formula; symmetry; system; method; remark; result; experiment
orthorhombic ordered W0.5Mo0.5; Cmmm; -; EAM (force field); -; elastic Debye temperature 408.9 K; -
orthorhombic gallium aluminum arsenide Ga2AlAs3; Imm2; (001) biaxial strain, ε = +1.6%; LDA; -; theoretical smallest direct gap 0.441 eV; -
RbOs2O6; Fd-3m; +3% uniaxial strain along [001]; PET-MAD-S 1.6 (machine-learned potential); -; "energy relative to the unstrained cell 6.766 meV/atom; uniaxial stress, positive in tension 4.978 GPa"; -
Sn5S2Se2Te; Imm2; +1.5% biaxial strain in the (010) plane, other dimensions held; GGA-PBEsol; -; "mean distance to the nearest neighbour 2.884 Å; shortest distance from Sn to its first shell of neighbours 2.810 Å; longest distance from Sn to its first shell of neighbours 3.227 Å"; -
tetragonal tungsten titanium oxide WTiO4; I-4m2; (001) biaxial strain, ε = +2%; GGA-PBE; -; "density of states within about 0.2 eV of the Fermi level 0.412 states/eV per atom; energy relative to the unstrained cell 17.02 meV/atom; mean in-plane stress, positive in tension 11.44 GPa"; -
hexagonal intermetallic La8MnGa3; P63mc; -; GGA-PBE; -; formation energy -0.28 eV per atom; -
YScGa2O6; P-3m1; +1.5% biaxial strain in the (10-10) plane; CHGNet 0.3.0 (machine-learned potential); -; "energy relative to the unstrained cell 3.797 meV/atom; mean in-plane stress, positive in tension 3.281 GPa"; -
rhombohedral KLaAsCl; R3m; -; PBE0@PBE; -; theoretical band gap 3.43 eV; -
hexagonal intermetallic HfNbNi6; P-6m2; -; MACE-MPA-0 (machine-learned potential); -; "elastic constant C44 77.66 GPa; Poisson's ratio (Hill average) 0.312; longitudinal speed of sound in a polycrystal 5.617 km/s; transverse speed of sound in a polycrystal 2.936 km/s; elastic Debye temperature 419.4 K"; -
tetragonal ordered Sn0.25Si0.25Ge0.5; P-4m2; -; LDA; -; formation energy 0.06 eV per atom; -
tetragonal strontium magnesium molybdate (Sr2MgMoO6); I4/m; -; GGA-PBE; -; "lattice constant a 5.611 Å; lattice constant c 8.033 Å; density 5.141 g/cm³; mean distance to the nearest neighbour 2.085 Å"; a = 5.571, c = 7.923 Å (298 K, neutron powder diffraction)
trigonal titanium niobium vanadium nitride Ti2Nb3VN6; P3m1; -; rev-vdW-DF2; -; density of states within about 0.4 eV of the Fermi level 0.502 states/eV per atom; -
V6GeSi; Pm-3; -1.2% uniaxial strain along [001]; GGA-PBE; -; "density 6.401 g/cm³; mean distance to the nearest neighbour 2.381 Å; shortest distance from Si to its first shell of neighbours 2.613 Å; longest distance from Si to its first shell of neighbours 2.636 Å; mean transverse strain 0.407 %"; -
CuAu-ordered Ga0.5In0.5Sb; P-4m2; at a pressure of 1.5 GPa; PET-MAD-S 1.6+D3(BJ) (machine-learned potential); -; volume 30.4 Å³ per atom; -
FeSe; P63mc; -; RPBE; not the ground state; theoretical band gap 0.00 eV; -
ZrSSe; P63mc; -; PBE+D3(BJ); -; volume 22.9 Å³ per atom; -